First-principles data

| compound | space group | case | measured | theory | remark | result |
|---|---|---|---|---|---|---|
| Ge | P42/mnm | - | Ge (Fd-3m): volume = 22.64 Å³/atom (298 K, diffraction) | DFT (r2SCAN) | - | volume 26 Å³/atom |
| ScPd2Sn | - | slab cut parallel to the (10-10) plane, slab thickness of about 12 Å, indexed in the ordered cell, Pd atoms nearest the surface replaced with Pt | - | DFT (PBEsol) | - | mean distance to the nearest neighbour 2.654 Å; height between the outermost atoms 9.951 Å; distance from a replaced site to the nearest atom of the rest of the film 2.601 Å |
| HfVF6 | Fm-3m | Cr_V center, 1/4 substitution | - | PBEsol+DMFT | - | largest lasting moment of a d shell in the paramagnet 3.924 μB; largest instantaneous moment of a d shell 3.943 μB |
| Mn2CoPt2Ni11 | Pmmm | neutral Mn vacancy (next to 12 Ni), 32-atom cell | - | DFT (r2SCAN) | - | density of states within about 0.4 eV of the Fermi level 0.950 states/eV per atom; spin polarisation near the Fermi level -65.36 %; net spin moment of the cell 33.16 μB; largest spin moment on one atom 3.774 μB |
| Rh2Cu | P-3m1 | V_Cu^× center, cell size N_atoms = 27 | - | DFT (r2SCAN) | - | density of states within about 0.4 eV of the Fermi level 1.209 states/eV per atom |
| ordered TiSnS2.5Se1.5 | Cm | V_S^× center (site 3 of 4), 24 atoms per supercell, pure elements as reference | - | DFT (LDA) | doubtful: it includes the strain energy of another functional's geometry | defect formation energy 1.0 eV |
| YCrPt6 | P4/mmm | Au substituting for Pt (next to 8 Pt and 4 Y), 1 in 24 | - | vdW-DF-cx | - | density of states within about 0.4 eV of the Fermi level 0.966 states/eV per atom; spin polarisation near the Fermi level 43.49 %; net spin moment of the cell 10.02 μB; largest spin moment on one atom 2.748 μB |
| anti-CdCl2-type Cs2O(11-20) | - | film thickness 8.3 Å | - | DFT (r2SCAN) | - | mean distance to the nearest neighbour 2.671 Å; distance between the film's outermost nuclei 6.734 Å; shortest distance between two atoms 2.612 Å |
| MgScZnIn | F-43m | (110) surface, 7.2 Å film | - | r2SCAN+SOC | doubtful: it includes the strain energy of another functional's geometry | surface energy 0.9 J/m2 |
| Sc4AuSeS2 | P2/m | V_Sc^× center (next to 1 Au, 3 S and 2 Se), 32 atoms per supercell, pure elements as reference | - | DFT (LDA) | doubtful: it includes the strain energy of another functional's geometry | defect formation energy 2.2 eV |
| HgZnS2 | Pm | neutral Zn-on-Hg antisite (site 3 of 3), 24-atom cell | - | DFT (r2SCAN) | - | calculated widest gap near the Fermi level 0.963 eV; calculated gap between filled and empty levels 0.963 eV |
| cubic spinel ZnGa2O4 | - | Sc_Ga center, 1/8 substitution | - | hybrid DFT (HSE06) | - | substitution energy -3.9 eV |
| Ti4GaS8 | F-43m | (001) surface, 9.8 Å film | - | DFT (r2SCAN) | - | work function 4.8 eV |
| TaNb2WS8 | Pmm2 | - | - | HSE06+D3(BJ) | - | density of states within about 0.4 eV of the Fermi level 0.367 states/eV per atom |
| Ag4Zn5Al | P4/mmm | - | - | PET-MAD-S 1.6 (machine-learned potential) | - | bulk modulus 88 GPa |
| ZrSn3S4Se4 | C2/m | - | - | DFT (LDA) | doubtful: it includes the strain energy of another functional's geometry | energy of formation -0.6 eV/atom |
| TiTe2 | P63mc | 2D sheet, layer number N = 1 | TiTe2 (1T-CdI2 type, P-3m1): work function = 5.5 eV ((001) face, very-low-energy electron diffraction) | DFT (LDA) | - | work function 5.0 eV |
| Ti5Sb(010) | Cmmm | film thickness 13.0 Å | - | r2SCAN+SOC | - | work function 4.4 eV |
| La2Ni3Si2 | C2/m | - | - | DFT (PBEsol) | - | bulk modulus 106 GPa |
| GdNiO3 | R-3c | - | - | DFT (PBEsol) | - | elastic constant C13 141.7 GPa; elastic constant C33 285.3 GPa; elastic constant C44 74.39 GPa; largest spin moment on one atom 6.859 μB; Poisson's ratio (Hill average) 0.344 |
| Ru2IrRhCo3 | Pm | - | - | DFT (PBEsol) | - | energy of formation 0.1 eV/atom |
| V2WFe | Fm-3m | - | - | r2SCAN+rVV10 | - | density of states within about 0.2 eV of the Fermi level 0.387 states/eV per atom; mean Fermi velocity 2.903 10⁵ m/s |
| LaNiCuSi2 | I-4m2 | (100) surface, 4.1 Å film | - | DFT (r2SCAN) | - | work function 3.6 eV |
| CaHg2(11-20) | P6/mmm | film thickness 7.3 Å | - | BLYP | - | work function 2.1 eV |
| Mg2VI6 | P-1 | Br substituting for I (next to 3 Mg), 1 in 24 | - | r2SCAN+D3(BJ)-ATM | - | substitution energy -0.6 eV |
| ordered Sr0.5Ca0.5SnTe2 | P2/m | Bi_Sn center (site 1 of 2), 1/8 substitution | - | DFT (r2SCAN) | - | lattice constant a 7.968 Å; lattice constant b 4.611 Å; lattice constant c 7.934 Å; mean distance from the doped site to its 6 nearest neighbours 3.274 Å; change in volume per atom 0.508 % |
| Ba2Ir3O8 | C2/m | - | - | DFT (r2SCAN) | doubtful: the average over energy may be far from the value at the Fermi level itself, and can even change the other way | density of states within about 0.4 eV of the Fermi level 0.439 states/eV per atom |
| Zr3MoC2N2(010) | Cm | film thickness 4.8 Å | - | DFT (PBEsol) | - | work function 3.4 eV |
| FeAlGe(001) | P4/nmm | film thickness 21.9 Å | - | DFT (PBEsol) | - | work function 4.2 eV |
| ScTiNi2 | P4/mmm | - | - | DFT (r2SCAN) | - | energy of formation -0.4 eV/atom |
| ordered Mg0.2Cd0.4Hg0.4Te | Cm | vanadium-for-Cd substitution (site 2 of 2), 1/6 substitution | - | r2SCAN+D3(BJ)-ATM | - | calculated widest gap near the Fermi level 0.359 eV; calculated gap between filled and empty levels 0.114 eV |
| NiCo2O4 | I41/amd | Au_Ni center, 1/4 substitution | - | BEEF-vdW | - | density of states within about 0.4 eV of the Fermi level 0.550 states/eV per atom; spin polarisation near the Fermi level -54.71 %; net spin moment of the cell 6.997 μB; largest spin moment on one atom 1.373 μB |